Computed values

Task: estimate the HSE06+D3(BJ) result for rhombohedral ordered InSe₀.₇₅S₀.₂₅ (R3m).
Answer: volume 27.4 Å³ per atom

Task: estimate the BEEF-vdW result for tetragonal HfS (I4₁md) (-2% (001) biaxial strain).
Answer: volume 16.8 Å³ per atom

Task: estimate the PET-MAD-S 1.6 (machine-learned potential) result for trigonal Ga₂AlP₂As (P3m1).
Answer: volume 21.1 Å³ per atom

Q: What does DFT (r2SCAN) give for Lu4C2SbAs (P-6m2)?
A: The volume is 19.4 Å³ per atom.

Q: What does DFT (r2SCAN) give for Cd3ZnSe3Te (Cm)?
A: The volume is 28.7 Å³ per atom.

Q: What does HSEsol give for InGaAlSbP4 (Pm)?
A: The volume is 22.6 Å³ per atom.

Task: estimate the HSE12 result for rhombohedral SrMgAuGa (R3m).
Answer: volume 25.9 Å³ per atom

Q: What does DFT (PBEsol) give for Mg2YSnN (P4/mmm)?
A: The volume is 18.2 Å³ per atom.

Task: estimate the hybrid DFT (HSE06) result for Cu2SnSiS4 (I-42m).
Answer: volume 20.2 Å³ per atom

Q: What does hybrid DFT (HSE06) give for rhombohedral YPdCu₄ (R3m)?
A: The volume is 15.3 Å³ per atom.

Q: What does SevenNet-0 (machine-learned potential) give for rhombohedral Rb₄MgP₂ (R3̄m)?
A: The volume is 42.4 Å³ per atom.

Q: What does DFT (LDA) give for trigonal SrIrRhS₆ (P312)?
A: The volume is 19.4 Å³ per atom.

Task: estimate the r²SCAN+D3(BJ) result for ZrSn2S3Se3 (P3m1) (+1.5% uniaxial strain along [11-20]).
Answer: volume 24.6 Å³ per atom

Q: What does DFT (PBEsol) give for orthorhombic SeO₂ (P2₁2₁2₁)?
A: The volume is 14.8 Å³ per atom.
Measurements on SeO2 (P42/mbc) find a volume of 14.65 Å³/atom (173 K, diffraction).

Q: What does DFT (PBEsol) give for tetragonal WRu₂Si (P4/mmm)?
A: The volume is 13.3 Å³ per atom.

Task: estimate the DFT (PBEsol) result for hexagonal CaCdSi (P6₃/mmc).
Answer: volume 22.4 Å³ per atom

Task: estimate the PET-MAD-S 1.6 (machine-learned potential) result for tetragonal NbMoPt₆Zn₄ (I4/mmm).
Answer: volume 14.7 Å³ per atom

Task: estimate the rev-vdW-DF2 result for orthorhombic PbCd₂S₃ (Imm2).
Answer: volume 29.0 Å³ per atom

Q: What does rev-vdW-DF2 give for hexagonal BiTeCl (P6₃mc)?
A: The volume is 33.0 Å³ per atom.

Task: estimate the DFT (PBEsol) result for hexagonal RbAuTe (P6₃/mmc).
Answer: volume 32.9 Å³ per atom
In experiments on RbAuTe (P63/mmc), the volume is 32.81 Å³/atom (diffraction).

Task: estimate the hybrid DFT (HSE06) result for In3Al2P3As2 (Imm2) (-1% biaxial strain in the (001) plane).
Answer: volume 24.3 Å³ per atom

Q: What does DFT (PBEsol) give for tetragonal Sc₂RuPd (P4/mmm)?
A: The volume is 16.6 Å³ per atom.

Task: estimate the r²SCAN+rVV10 result for VCrB2 (Amm2) (at 10 GPa).
Answer: volume 8.3 Å³ per atom

Task: estimate the PET-OMAD-S (machine-learned potential) result for famatinite-type Cu₃AsSe₄ (uniaxial strain ∥ [001]: +0.8%).
Answer: volume 20.9 Å³ per atom

Task: estimate the rVV10 result for monoclinic SbAsTeSe₂ (Cm).
Answer: volume 29.0 Å³ per atom

Q: What does DFT (PBEsol) give for tetragonal Ca₂Y₄PtAu₅ (I4/mmm)?
A: The volume is 22.3 Å³ per atom.

Task: estimate the DFT (r2SCAN) result for monoclinic Sr₂Ta₂O₇ (C2/m).
Answer: volume 17.8 Å³ per atom
Experimentally, Sr2Ta2O7 (Cmc21) has a volume of 13.84 Å³/atom (diffraction).

Q: What does SevenNet-l3i5 (machine-learned potential) give for cubic Y₃SiC (Pm3̄m)?
A: The volume is 22.8 Å³ per atom.

Q: What does DFT (PBEsol) give for epsilon-FeSi-type NiSi (-3% (001) biaxial strain)?
A: The volume is 11.0 Å³ per atom.
Experiment gives unstrained NiSi (Pnma) a volume of 12.10 Å³/atom (diffraction).

Task: estimate the HSE06+D3(BJ) result for rhombohedral ordered In₀.₅Ga₀.₅Te (R3m).
Answer: volume 31.1 Å³ per atom

Q: What does hybrid DFT (HSE06) give for triclinic Pt₃Se₂S₆ (P1)?
A: The volume is 18.4 Å³ per atom.

Task: estimate the BLYP result for orthorhombic Pb₂SnS₃ (Immm) (+1.5% (010) biaxial strain).
Answer: volume 28.9 Å³ per atom